Calculated properties

## GaAlN2 (P3m1), +4.5% biaxial strain in the (0001) plane
HSE06@PBE results
calculated smallest valence-to-conduction band gap at the same k-point: 3.432 eV

## NaCl-type AgCl, (111) biaxial strain, ε = +1.6%
GW (G0W0@PBE) results
calculated smallest valence-to-conduction band gap at the same k-point: 4.716 eV
experimental value: unstrained AgCl (Fm-3m): smallest direct gap = 5.1 eV (roughly, at an unstated temperature, from the absorption edge)

## In2ClI (No. 38), (001) biaxial strain, ε = +3.6%
HSE results
calculated smallest valence-to-conduction band gap at the same k-point: 1.846 eV

## InGaScAlO6 (Cm), at 7.5 GPa
HSE results
calculated smallest valence-to-conduction band gap at the same k-point: 4.735 eV

## rutile SnO2
GW (G0W0@PBE) results
calculated smallest valence-to-conduction band gap at the same k-point: 2.731 eV
experimental value: band gap = 3.8 eV (rutile, powder, UV-vis-NIR diffuse reflectance)

## LuLaF6 (No. 10), uniaxial strain ε = +0.8% along [010]
HSE06@PBE results
remark: doubtful: the result may have an error that comes from the set-up or the analysis
calculated smallest valence-to-conduction band gap at the same k-point: 11.09 eV

## GaLiO2 (No. 92), constrained to the LiInO2 lattice
GGA-PBEsol results
calculated smallest valence-to-conduction band gap at the same k-point: 2.664 eV
experimental value: GaLiO2 (Pna21): optical gap = 5.6 eV (at an unstated temperature, on a sample made by ion exchange)

## 2H-AlP, (11-20) biaxial strain, ε = -3.6%
GW (G0W0@LDA) results
calculated smallest valence-to-conduction band gap at the same k-point: 2.830 eV
experimental value: unstrained AlP (F-43m): smallest direct gap = 3.62 eV (experimental value from Madelung's handbook)

## MgCdSe2 (P3m1)
mBJ results
calculated smallest valence-to-conduction band gap at the same k-point: 2.543 eV

## Zn2MgO3 (No. 156), (10-10) biaxial strain, ε = -4.5%
HSE06@PBE results
calculated smallest valence-to-conduction band gap at the same k-point: 2.843 eV
experimental value: Zn2MgO3 (alloy, P63mc): band gap = 3.99 eV (film, optical transmission)

## In4B2P5As (No. 6)
GGA-PBE results
remark: doubtful: the gap is so narrow that the bands may be crossed or inverted
calculated smallest valence-to-conduction band gap at the same k-point: 0.029 eV

## K2SrH2Br2 (P4/mmm)
HSE06@PBE results
calculated smallest valence-to-conduction band gap at the same k-point: 4.037 eV

## anatase (TiO2), (001) biaxial strain, ε = +2%
HSE results
calculated smallest valence-to-conduction band gap at the same k-point: 3.892 eV
experimental value: unstrained TiO2 (anatase, I41/amd): smallest direct gap = 3.5 eV

## MoRb2O4 (No. 12), uniaxial strain ε = +1.5% along [100]
PBEsol0 results
calculated smallest valence-to-conduction band gap at the same k-point: 6.781 eV

## Mg6Sb3As (No. 166), P = 2 GPa
HSE06@PBE results
calculated smallest valence-to-conduction band gap at the same k-point: 0.833 eV

## GaScN2 (No. 123)
HSEsol results
calculated smallest valence-to-conduction band gap at the same k-point: 1.462 eV

## ZnMgO2 (No. 166), uniaxial strain ε = +1.5% along [0001]
GGA-PBE results
calculated smallest valence-to-conduction band gap at the same k-point: 2.614 eV
experimental value: ZnMgO2 (alloy, P63mc): band gap = 4.5 eV (film)

## Sn2Cs2Cl3Br3 (No. 25), (001) biaxial strain, ε = -1.2%
MS2 results
calculated smallest valence-to-conduction band gap at the same k-point: 0.823 eV
experimental value: unstrained CsSnCl1.5Br1.5 (alloy, Pm-3m): band gap = 2.26 eV (diffuse reflectance)

## Nb2LiNaO6 (No. 146), (11-20) biaxial strain, ε = +2%
GGA-PBEsol results
calculated smallest valence-to-conduction band gap at the same k-point: 3.040 eV

## TiHfSrBaO6 (No. 47), (001) biaxial strain, ε = +0.5%
GGA-PBE results
calculated smallest valence-to-conduction band gap at the same k-point: 2.396 eV

## PtZrSi (No. 216), constrained to the TiPtSi lattice
GW (G0W0@PBE) results
calculated smallest valence-to-conduction band gap at the same k-point: 2.616 eV

## ZrS2 (No. 164), (0001) biaxial strain, ε = -2.25%
LDA results
calculated smallest valence-to-conduction band gap at the same k-point: 1.230 eV

## WCl6 (No. 229), (001) biaxial strain, ε = +1%
GLLB-SC results
calculated smallest valence-to-conduction band gap at the same k-point: 3.399 eV

## MgZn3Te4 (Cm)
HSEsol results
calculated smallest valence-to-conduction band gap at the same k-point: 2.145 eV
experimental value: MgZn3Te4 (alloy, F-43m): band gap = 2.4 eV (UV-vis-NIR transmittance)

## SnSi5C6 (Cm)
HSE06@PBE results
calculated smallest valence-to-conduction band gap at the same k-point: 2.094 eV

## ZnGaInO4 (No. 160)
HSE03 results
calculated smallest valence-to-conduction band gap at the same k-point: 2.559 eV
experimental value: ZnGaInO4 (R-3m): band gap = 3.27 eV (powder, optical gap)

## MoWSe4, ultrathin sheet
revPBE results
calculated smallest valence-to-conduction band gap at the same k-point: 1.467 eV

## WMoSSe3 (No. 156)
HSE results
calculated smallest valence-to-conduction band gap at the same k-point: 2.020 eV

## tetragonal HfO2, (001) biaxial strain, ε = +1%
HSE06@PBE results
calculated smallest valence-to-conduction band gap at the same k-point: 6.418 eV
experimental value: unstrained HfO2 (monoclinic, P21/c): smallest direct gap = 5.61 eV (powder, 300 K, diffuse reflectance)

## TiZrSr2O6 (No. 123), P = 2 GPa
LDA results
calculated smallest valence-to-conduction band gap at the same k-point: 2.037 eV

## Zn2Mg3O5 (No. 166), +2.25% shear deformation between [1-100] and [11-20]
GGA-PBEsol results
calculated smallest valence-to-conduction band gap at the same k-point: 2.352 eV

## WMoS4 (P-6m2), +3% biaxial strain in the (0001) plane
r²SCAN results
calculated smallest valence-to-conduction band gap at the same k-point: 1.338 eV
experimental value: unstrained Mo0.5W0.5S2 (alloy, P63/mmc): smallest direct gap = 1.86 eV (300 K, A exciton transition energy, exciton binding not added)